Simulation summary

We ran PET-OMat-S (machine-learned potential) on In2GaAlP4 (P3m1) (on the lattice of In2GaAlAs4) and found that its G_Hill is 33.69 GPa, its polycrystalline Young's modulus (Hill) is 76.89 GPa, its C11 is 82.17 GPa, its C12 is 15.74 GPa, its C13 is 7.89 GPa and its C33 is 94.21 GPa.
When Cd2Sn2SSe3 (R3m) is calculated with DFT (LDA), the G_Hill is 27.08 GPa, the polycrystalline Young's modulus (Hill) is 71.98 GPa, the C11 is 109.0 GPa, the C12 is 51.21 GPa, the C13 is 55.31 GPa and the C33 is 90.51 GPa.
We ran MACE-MPA-0 (machine-learned potential) on TaCrN2 (Imm2, orthorhombic) and found that its G_Hill is 128.7 GPa, its polycrystalline Young's modulus (Hill) is 332.7 GPa, its VRH Poisson's ratio is 0.293, its longitudinal wave velocity of the polycrystalline aggregate is 6.280 km/s, its isotropic aggregate V_S is 3.401 km/s and its Debye temperature from elastic wave velocities is 529.1 K.
We ran MACE-MPA-0 (machine-learned potential) on ScAlO3 (R32, rhombohedral) and found that its G_Hill is 97.55 GPa, its polycrystalline Young's modulus (Hill) is 249.9 GPa, its C11 is 350.8 GPa, its C12 is 144.8 GPa, its C13 is 108.7 GPa and its C33 is 297.9 GPa. When ScAlO3 (perovskite, Pnma) is measured, the shear modulus is 140 GPa (isotropic aggregate value).
When CoNi2Cu3Sn2 (Pm, monoclinic) is calculated with MACE-MPA-0 (machine-learned potential), the G_Hill is 44.30 GPa, the polycrystalline Young's modulus (Hill) is 120.0 GPa, the VRH Poisson's ratio is 0.354, the longitudinal wave velocity of the polycrystalline aggregate is 4.595 km/s, the isotropic aggregate V_S is 2.181 km/s and the Debye temperature from elastic wave velocities is 307.0 K.
When Li3GaAs2Mo2O14 (P-1, triclinic) is calculated with MACE-MPA-0 (machine-learned potential), the G_Hill is 36.33 GPa, the polycrystalline Young's modulus (Hill) is 93.17 GPa, the VRH Poisson's ratio is 0.282, the longitudinal wave velocity of the polycrystalline aggregate is 5.380 km/s, the isotropic aggregate V_S is 2.963 km/s and the Debye temperature from elastic wave velocities is 429.8 K.
We ran PET-OMat-S (machine-learned potential) on AuCuAs (P4/nmm, tetragonal) and found that its G_Hill is 10.82 GPa, its polycrystalline Young's modulus (Hill) is 31.33 GPa, its C11 is 109.9 GPa, its C12 is 83.83 GPa, its C13 is 96.49 GPa and its C33 is 169.6 GPa.
When ZrMoMnOs (I-4m2, tetragonal) is calculated with PET-OMat-S (machine-learned potential), the G_Hill is 60.33 GPa, the polycrystalline Young's modulus (Hill) is 163.6 GPa, the VRH Poisson's ratio is 0.356, the longitudinal wave velocity of the polycrystalline aggregate is 4.845 km/s, the isotropic aggregate V_S is 2.293 km/s and the Debye temperature from elastic wave velocities is 307.1 K.
We ran PET-MAD-S 1.6 (machine-learned potential) on Y3InN4 (Pm-3m, cubic) and found that its G_Hill is 114.5 GPa, its polycrystalline Young's modulus (Hill) is 276.8 GPa, its C11 is 309.7 GPa, its C12 is 82.50 GPa and its C44 is 115.1 GPa.
When Ti2W3 (C2/m) is calculated with MACE-MPA-0 (machine-learned potential), the G_Hill is 72.12 GPa and the polycrystalline Young's modulus (Hill) is 194.1 GPa.
We ran MACE-MPA-0 (machine-learned potential) on Sc2GaAlO6 (R3) and found that its G_Hill is 87.38 GPa, its polycrystalline Young's modulus (Hill) is 224.7 GPa, its C11 is 336.1 GPa, its C12 is 156.0 GPa, its C13 is 97.03 GPa and its C33 is 240.8 GPa.
We ran MACE-MPA-0 (machine-learned potential) on MnCo (Pm-3m) and found that its G_Hill is 105.5 GPa, its polycrystalline Young's modulus (Hill) is 264.6 GPa, its C11 is 271.8 GPa, its C12 is 133.4 GPa, its C44 is 139.9 GPa and its VRH Poisson's ratio is 0.254.
We ran PET-OMat-S (machine-learned potential) on CoNi2Pd (I-4m2, tetragonal) and found that its G_Hill is 80.41 GPa, its polycrystalline Young's modulus (Hill) is 208.7 GPa, its C11 is 235.3 GPa, its C12 is 143.2 GPa, its C13 is 136.3 GPa and its C33 is 244.8 GPa.
We ran ADP (force field) on hexagonal close-packed Zr and found that its G_Hill is 13.49 GPa, its polycrystalline Young's modulus (Hill) is 38.72 GPa, its C11 is 152.2 GPa, its C12 is 131.1 GPa, its C13 is 64.62 GPa and its C33 is 112.0 GPa. Measurements on it find a shear modulus of 35 GPa (hcp), a Young's modulus of 98 GPa (hcp), a C11 of 143.4 GPa (hcp, single crystal, 298 K), a C12 of 73.04 GPa (hcp, single crystal, 298 K), a C13 of 65.3 GPa (single crystal, ultrasonic) and a C33 of 173 GPa.
When Sr2TiCrO6 (P4/mmm, tetragonal) is calculated with MACE-MPA-0 (machine-learned potential), the G_Hill is 87.97 GPa, the polycrystalline Young's modulus (Hill) is 222.6 GPa, the C11 is 268.6 GPa, the C12 is 104.0 GPa, the C13 is 102.6 GPa and the C33 is 267.4 GPa.
When NbC (Fm-3m, cubic) (in the HfC lattice) is calculated with SevenNet-0 (machine-learned potential), the G_Hill is 110.2 GPa, the polycrystalline Young's modulus (Hill) is 278.3 GPa, the C11 is 372.5 GPa, the C12 is 106.2 GPa, the C44 is 97.16 GPa and the VRH Poisson's ratio is 0.262. When unstrained NbC (B1, Fm-3m) is measured, the shear modulus is 188 GPa (300 K). When unstrained NbC (Fm-3m) is measured, the Young's modulus is 580 GPa. When unstrained NbC (fcc, Fm-3m) is measured, the Poisson's ratio is 0.21. When unstrained NbC (rock salt, Fm-3m) is measured, the C11 is 620 GPa (single crystal), the C12 is 200 GPa (single crystal) and the C44 is 150 GPa (single crystal).
We ran PET-OMAD-S (machine-learned potential) on CdSe (Fm-3m, cubic) and found that its G_Hill is 30.33 GPa, its polycrystalline Young's modulus (Hill) is 78.92 GPa, its C11 is 123.9 GPa, its C12 is 37.20 GPa, its C44 is 23.80 GPa and its VRH Poisson's ratio is 0.301. When CdSe (P63mc) is measured, the shear modulus is 15.3 GPa, the Young's modulus is 42 GPa and the Poisson's ratio is 0.37.
We ran PET-OMAD-S+D3(BJ) (machine-learned potential) on Ti2SiN4 (I-42d, tetragonal) and found that its G_Hill is 78.50 GPa, its polycrystalline Young's modulus (Hill) is 203.8 GPa, its C11 is 264.7 GPa, its C12 is 150.9 GPa, its C13 is 103.5 GPa and its C33 is 270.4 GPa.
When CsCl-type LuAu (in the YAu lattice) is calculated with PET-MAD-S 1.6 (machine-learned potential), the G_Hill is 27.03 GPa, the polycrystalline Young's modulus (Hill) is 71.81 GPa, the C11 is 109.8 GPa, the C12 is 49.65 GPa, the C44 is 25.17 GPa and the VRH Poisson's ratio is 0.328.
We ran PET-OMAD-S (machine-learned potential) on Li2MgBi (P4/mmm, tetragonal) and found that its G_Hill is 28.15 GPa, its polycrystalline Young's modulus (Hill) is 64.72 GPa, its C11 is 75.21 GPa, its C12 is 17.17 GPa, its C13 is 10.40 GPa and its C33 is 55.21 GPa.
We ran PET-MAD-S 1.6 (machine-learned potential) on In3P2As (C222) and found that its G_Hill is 27.67 GPa, its polycrystalline Young's modulus (Hill) is 72.19 GPa, its VRH Poisson's ratio is 0.304, its Vickers hardness (empirical model) is 4.179 GPa, its longitudinal wave velocity of the polycrystalline aggregate is 4.432 km/s and its isotropic aggregate V_S is 2.351 km/s.
We ran DFT-PBEsol on wurtzstannite Ag2ZnSnS4 and found that its G_Hill is 18.87 GPa, its polycrystalline Young's modulus (Hill) is 51.58 GPa, its total energy with respect to the I-4 structure is 10.76 meV per atom, its VRH Poisson's ratio is 0.367 and its longitudinal wave velocity of the polycrystalline aggregate is 4.268 km/s.
When Pt3PdSiGe3 (Pm) is calculated with PET-OMat-S (machine-learned potential), the G_Hill is 48.03 GPa and the polycrystalline Young's modulus (Hill) is 129.5 GPa.
When InAu2Sb3 (Imm2, orthorhombic) is calculated with PET-MAD-S 1.6 (machine-learned potential), the G_Hill is 12.08 GPa and the polycrystalline Young's modulus (Hill) is 33.99 GPa.
We ran PET-OMat-S (machine-learned potential) on Li2IBr (P4/mmm, tetragonal) and found that its G_Hill is 13.96 GPa, its polycrystalline Young's modulus (Hill) is 34.41 GPa, its C11 is 42.26 GPa, its C12 is 7.55 GPa, its C13 is 13.99 GPa and its C33 is 37.34 GPa.
When Ba2ZrGeO6 (Amm2, orthorhombic) is calculated with MACE-MPA-0 (machine-learned potential), the G_Hill is 62.87 GPa, the polycrystalline Young's modulus (Hill) is 157.7 GPa, the VRH Poisson's ratio is 0.254, the longitudinal wave velocity of the polycrystalline aggregate is 5.585 km/s, the isotropic aggregate V_S is 3.207 km/s and the Debye temperature from elastic wave velocities is 434.7 K.
When 6H-SiC (P63mc, hexagonal) (input structure: variant 2 in space group P63mc) is calculated with rev-vdW-DF2, the G_Hill is 187.5 GPa, the polycrystalline Young's modulus (Hill) is 435.8 GPa, the total energy with respect to the P-6m2 structure is -530.9 meV per atom, the VRH Poisson's ratio is 0.162 and the Vickers hardness (empirical model) is 28.31 GPa. In experiments on it, the shear modulus is 195 GPa (α (mainly 6H), ceramic, hot-pressed, Al-based sintering aid, ultrasonic wave speeds), the Young's modulus is 470 GPa (6H, single crystal, 298 K, indentation on basal plane; platelets with minor 4H, indentation elastic recovery), the Poisson's ratio is 0.17 (6H) and the Knoop hardness is 2480 kgf/mm² (6H).
When Cd2GaTaAs4 (Pmm2, orthorhombic) is calculated with PET-OMat-S (machine-learned potential), the G_Hill is 13.81 GPa, the polycrystalline Young's modulus (Hill) is 38.06 GPa, the VRH Poisson's ratio is 0.378, the longitudinal wave velocity of the polycrystalline aggregate is 3.432 km/s, the isotropic aggregate V_S is 1.522 km/s and the Debye temperature from elastic wave velocities is 170.5 K.
We ran SevenNet-l3i5 (machine-learned potential) on chalcopyrite MgSiAs2 and found that its G_Hill is 20.24 GPa, its polycrystalline Young's modulus (Hill) is 54.40 GPa, its C11 is 84.54 GPa, its C12 is 51.88 GPa, its C13 is 49.34 GPa and its C33 is 62.03 GPa.
When Ta3NbTi2C6 (Pm) is calculated with SevenNet-l3i5 (machine-learned potential), the G_Hill is 174.4 GPa and the polycrystalline Young's modulus (Hill) is 437.0 GPa.
We ran DFT-PBE on Ba2ZrTiO6 (P4mm, tetragonal) and found that its G_Hill is 84.90 GPa, its polycrystalline Young's modulus (Hill) is 210.4 GPa, its C11 is 280.6 GPa, its C12 is 85.11 GPa and its C13 is 78.70 GPa.
When Cu2InGaO4 (P-3m1) is calculated with DFT-PBE, the G_Hill is 41.57 GPa, the polycrystalline Young's modulus (Hill) is 112.7 GPa, the C11 is 171.4 GPa, the C12 is 78.04 GPa and the C13 is 94.73 GPa.